cubic Sc2O3 (Ia-3) by r2SCAN => calculated band gap 4.44 eV; vs expt.: band gap 6.3 eV
AgIO3 (Pnma) by HSE06 => calculated band gap 3.51 eV; vs expt.: AgIO3 (Pca21): band gap 3.4 eV (approximate value)
triclinic Al3NO5Si (P1) by r2SCAN => formation energy -2.76 eV/atom
As2O3 (Fdd2) by HSE06 => calculated smallest direct band-gap energy E_g,dir 5.04 eV; vs expt.: As2O3 (monoclinic, P21/c): band gap 4.0 eV
triclinic Cl4Hg5S (P-1) by r2SCAN+rVV10 => V/N 26.4 Å³/atom
cubic BrSW (F-43m) by r2SCAN+D4 => net spin moment 0.00 μB/atom
rhombohedral ErKTe2 (R-3m) by HSE06 (remark: 4f levels left out) => calculated smallest direct band-gap energy E_g,dir 3.12 eV
hexagonal FrSbSr (P6_3/mmc) by r2SCAN+rVV10 => net spin moment 0.00 μB/atom
tetragonal YPS (P4_12_12) by HSE06 => calculated smallest direct band-gap energy E_g,dir 7.05 eV
orthorhombic BrCu2I2Rb (Cmcm) by HSE06 => calculated band gap 3.48 eV
half-Heusler PbPdZr (F-43m) by r2SCAN => formation energy -0.63 eV/atom
hexagonal AsCs2In3 (P6/mmm) by r2SCAN+rVV10 => net spin moment 0.00 μB/atom
tetragonal HMn2P2Rb (I4mm), element: Mn by PBEsol+U+V (U and V by linear response) => maximum atomic moment m_max within PBEsol+U+V 4.12 μB
orthorhombic Be4Ir3LaPt (Imm2), no spin by r2SCAN => shear modulus 73.4 GPa, elastic modulus (E) 186 GPa
trigonal F6Mn2Ni (P-31m) by r2SCAN => net spin moment 0.89 μB/atom
monoclinic B6IrW2 (C2/m), no spin by r2SCAN => D_calc 12.23 g cm⁻³, cohesion energy 6.97 eV/atom, density of states at the Fermi level 0.23 per eV per atom
orthorhombic Co4Ge4Sc3 (Immm) by r2SCAN => V/N 15.2 Å³/atom
Rb3PbBi3 (Cm) by r2SCAN => D_calc 5.75 g cm⁻³, energy relative to competing phases 18 meV/atom, cohesion energy 2.13 eV/atom, density of states at the Fermi level 0.05 per eV per atom
tetragonal BeGeTi (P4/nmm) by r2SCAN+rVV10 => D_calc 5.41 g cm⁻³, cohesion energy 4.72 eV/atom, density of states at the Fermi level 0.30 per eV per atom
monoclinic As6Hf5Ni4Rh2 (Cm) by r2SCAN => V/N 17.7 Å³/atom
orthorhombic CrCs2S2 (Ibam) by r2SCAN+rVV10 => calculated band gap 0.80 eV
Ba4SbI5 (Cmmm) by HSE06 => calculated band gap 1.56 eV
monoclinic Li2NiO4Pt (P2/m) by r2SCAN+U => V/N 9.3 Å³/atom
monoclinic CsHfO5Ta (C2/m) by r2SCAN => net spin moment 0.00 μB/atom
orthorhombic CoIKO6 (Ama2) by r2SCAN+U => formation energy -0.92 eV/atom
hexagonal Mn2NiSb2 (P-6m2) by r2SCAN => V/N 18.1 Å³/atom
tetragonal CaLi2O4Zr (I-4m2) by HSE06 => net spin moment 0.00 μB/atom
cubic MgTcTi2 (Fm-3m) by r2SCAN => calculated band gap 0.00 eV
CrRe2Ir2 (P63/mmc) by r2SCAN => calculated band gap 0.00 eV
CaC2 (P3121) by r2SCAN => calculated band gap 3.52 eV
tetragonal CsF10Fe3 (P4/mmm) by r2SCAN+U => D_calc 3.78 g cm⁻³, energy relative to competing phases 6 meV/atom
trigonal MnNiO6Te (P312) by r2SCAN+U => net spin moment 0.00 μB/atom